Simulation summary

Mg2NiRh (Fm-3m) | r2SCAN | bulk modulus: 115 GPa
CsLuAu₂Sb₂ (P6₃/mmc) | PBEsol | bulk modulus: 44 GPa
Y₅RhSn₄ (Cmcm) | r2SCAN | bulk modulus: 71 GPa
CaHf₇O₁₅ (P1) | r2SCAN | bulk modulus: 185 GPa
Th₂CuAu₃ (P6/mmm) | PBEsol | bulk modulus: 120 GPa
Pb₈Tb₁₈MnI₁₈ (Cm) | r2SCAN+rVV10 | bulk modulus: 24 GPa
Li₃In₃Rh₄F₂₄ (R3̄) | PBEsol | bulk modulus: 38 GPa
ScSiTe₃ (P1̄) | r2SCAN+rVV10 | bulk modulus: 22 GPa
RbHf2Zr2N5 (R-3m) | r2SCAN+rVV10 | bulk modulus: 179 GPa
CsTa₆Nb₁₂C₉O₆ (P3̄1m) | r2SCAN | bulk modulus: 120 GPa
Fe₂Ni₃Al (P4/mmm) | r2SCAN | bulk modulus: 185 GPa
Na₂CdO₂ (C2/c) | r2SCAN | bulk modulus: 60 GPa
NaZr₃Pd₂N (Fd3̄m) | PBEsol | bulk modulus: 130 GPa
MgFe₂O₄ (magnesium ferrite) (R3̄m) | r2SCAN+U | bulk modulus: 126 GPa [expt.: MgFe2O4 (inverse spinel, Fd-3m): bulk modulus 182 GPa (powder)]
pyrite-type nickel(II) fluoride | r2SCAN+U | bulk modulus: 140 GPa [expt.: NiF2 (P42/mnm): bulk modulus 119 GPa]
TaNi₂Pd (P2₁/m) | r2SCAN | bulk modulus: 234 GPa
RbGa₃Te₄ (P2/m) | r2SCAN+rVV10 | bulk modulus: 20 GPa
NaNb₃Bi₂ (P4/mmm) | r2SCAN | bulk modulus: 67 GPa
Sr(NO3)2 (P21/c) | r2SCAN+rVV10 | bulk modulus: 31 GPa [expt.: Sr(NO3)2 (Pa-3): bulk modulus 33.7 GPa (at 293 K)]
ZnGa₂GeP₄ (I4̄2m) | r2SCAN | bulk modulus: 86 GPa
AgPSe (Pnma) | r2SCAN | bulk modulus: 53 GPa
Y3TiO6 (Ia-3) | r2SCAN+U | bulk modulus: 154 GPa
Hf₆Zr₇AsN₁₂ (P6̄m2) | r2SCAN | bulk modulus: 249 GPa
Ag15GaSn7TcSe8S16 (P1) | r2SCAN+rVV10 | bulk modulus: 44 GPa
TaVO₅ (Pnma) | r2SCAN+U+rVV10 | bulk modulus: 118 GPa
Pd2FeGa (I4/mmm) | r2SCAN | bulk modulus: 171 GPa
SrSi₄O₉ (P6̄c2) | r2SCAN | bulk modulus: 146 GPa
HfNi₄Zn (F4̄3m) | r2SCAN | bulk modulus: 194 GPa
NaHf₂NS₂ (P3̄m1) | r2SCAN | bulk modulus: 106 GPa
LuV₃₁C₃₁H (C2/m) | r2SCAN | bulk modulus: 295 GPa
LaAg₂AlS₄ (I222) | r2SCAN | bulk modulus: 58 GPa
Ni₈O₇ (P3̄m1) | r2SCAN | bulk modulus: 202 GPa